Computed values

Within HSE06+D3(BJ), neutral S_Se (site 1 of 2) in Mo2S3Se (R3m, #160) (calculated in a cell of 36 atoms) is found to have a theoretical maximum bandgap in the neighbourhood of the Fermi energy of 0.804 eV and a theoretical ε(lowest unoccupied) − ε(highest occupied) of 0.804 eV. When Mo2S3Se (alloy, P63/mmc) is measured, the optical gap is 1.79 eV (1 layer, photoluminescence).